Calculated properties

KNaNb₂O₆ (R3, #146) by SevenNet-0+D3(BJ) (machine-learned potential) → formation energy -2.47 eV/atom
IrCoGeSi (001) surface (P2₁, #4), t_film = 4.7 Å by DFT (PBEsol) → surface energy 1.45 J/m2
KNa₂AsO₄ (100) surface (I4̄2m, #121), t_film = 5.7 Å by DFT-LDA → electron affinity 2.57 eV
SnSSe (C2/m, #12), atomically thin sheet, 2L by DFT-LDA → ionization energy 6.23 eV
ZrS₂ (100) surface (Pca2₁, #29), t_film = 6.4 Å by r2SCAN meta-GGA → ionization energy 4.58 eV; vs experiment: ZrS2 (P-3m1): ionisation energy = 6.9 eV (single crystal, (001) face, photoemission threshold)
NbAs₂ (100) surface (C2/m, #12), t_film = 4.1 Å by rSCAN → work function 5.18 eV
HfWN₂ (P6̄m2, #187) by DFT (PBEsol) → density of states within about 0.2 eV of the Fermi level 0.169 states/eV per atom, mean Fermi velocity 2.747 10⁵ m/s, shear modulus (Hill average) 209.4 GPa, Young's modulus (Hill average) 515.7 GPa, elastic constant C11 600.9 GPa, elastic constant C12 190.6 GPa
TaV₂Nb₃C₆ (C2/m, #12) by DFT (PBE) → density of states within about 0.4 eV of the Fermi level 0.424 states/eV per atom, energy of mixing from TaNbC2 and VNbC2 in the C2/m structure 6.598 meV/atom
ZrTa₂Ga₉ (100) surface (C2/m, #12), t_film = 6.9 Å by DFT (PBEsol) → calculated band gap 0.00 eV
IrSe₂ (C2/m, #12) by rSCAN → density of states within about 0.4 eV of the Fermi level 0.269 states/eV per atom
ScTaO₄ (001) surface (C2/m, #12), t_film = 6.5 Å by DFT (PBE) → ionization energy 6.59 eV
delafossite PdCoO₂, neutral Co vacancy defect (Vac_Co), 28-atom host supercell by DFT (PBEsol) → mean outward shift of the defect site's first shell of neighbours 0.093 Å, largest shift of a host atom 0.096 Å
Sb₂S₃ (R3̄m, #166), atomically thin sheet, 2L by LDA (VWN) → hole mass (harmonic mean over directions) 0.883 m_e
MgHgSe2 (R3m) by r2SCAN meta-GGA → lattice constant a 4.302 Å, lattice constant c 20.86 Å
TiWO₅ (100) surface (Pmn2₁, #31), t_film = 3.8 Å by r2SCAN meta-GGA → surface energy 0.55 J/m2
Nb4CrN5 (I4/mmm), (001) surface, 11.0 Å film by vdW-DF-cx (remark: not the ground state) → density of states within about 0.2 eV of the Fermi level 0.490 states/eV per atom, spin polarisation near the Fermi level 22.89 %, largest spin moment on one atom 2.613 μB
SnGe₄CSi₁₄ (P1, #1) by r2SCAN+SOC (remark: doubtful: it includes the strain energy of another functional's geometry) → formation energy 0.10 eV/atom
NbW₂S₆, Bi atom occupying a S lattice site (Bi_S) (next to 1 Nb and 2 W) in a sheet, 1 out of 30 by PET-MAD-S 1.6 (machine-learned potential) → substitution energy 2.24 eV
Zn₅Se₃Te₂ (Imm2, #44) by PET-MAD-S 1.6 (machine-learned potential) → lowest optical phonon at the zone centre (negative if imaginary) 50.15 cm⁻¹
CuNi3Zn4 (I4/mmm) by PET-OMat-S (machine-learned potential) → volume 12.2 Å³/atom
CuI (P4/nmm), sheet, 2 layers by PBE+D3(BJ) → cleavage energy 0.36 J/m2
SrSi2 (P4332) by DFT (PBE) → bulk modulus 59 GPa; vs experiment: bulk modulus = 50.3 GPa (SrSi2 type)
ScBi₃O₄S₂ (Amm2, #38) by DFT (PBEsol) → formation energy -1.51 eV/atom
Al₄As₃Sb (Pm, #6) by DFT (PBE) → volume 25.0 Å³/atom
WMo₂Si₆ (001) surface (C222, #21), t_film = 6.6 Å by r2SCAN meta-GGA → work function 4.24 eV
AuTl2 (I4/mcm) by DFT (PBEsol) → lattice constant a 7.192 Å, lattice constant c 5.631 Å, density 13.81 g/cm³, mean distance to the nearest neighbour 2.983 Å, shortest distance between two atoms 2.815 Å; vs experiment: a = 7.07, c = 5.55 Å (CuAl2 type (C16), metastable, splat cooled)
YInAl₂O₆ (R32, #155) by MACE-MPA-0 (machine-learned potential) (remark: doubtful: the cell and its end members may not have kept one structure) → energy of mixing from YAlO3 and InAlO3 in the R-3c structure 12.31 meV/atom
Hg₂STe (P4̄m2, #115), neutral Te-on-Hg antisite defect (Te_Hg), (001) biaxial strain ε = -0.5%, 32-atom cell, relative to the pure elements by r2SCAN meta-GGA (remark: doubtful: it includes the strain energy of another functional's geometry) → formation energy 1.65 eV
Ti₄Fe₅CoGa₂ (Amm2, #38) by SevenNet-0 (machine-learned potential) → volume 13.2 Å³/atom
WAs₂ (100) surface (C2/m, #12), t_film = 8.0 Å by DFT (PBEsol) (remark: doubtful: it includes the strain energy of another functional's geometry) → surface energy 1.39 J/m2
Ga7AlAs8 (Pm), neutral As vacancy (site 5 of 6), 32-atom cell, from the pure elements by SevenNet-l3i5+D3(BJ) (machine-learned potential) → formation energy 2.71 eV
sphalerite-type CdTe by DFT (PBEsol) → formation energy -0.38 eV/atom; vs experiment: formation enthalpy = -100.7 kJ/mol (298.15 K, calorimetry)